DFT results

When NdScO3 (Pnma) is calculated with MS2, the volume is 12.8 Å³ per atom. As measured, NdScO3 (Pnma) has a volume of 12.91 Å³/atom (diffraction).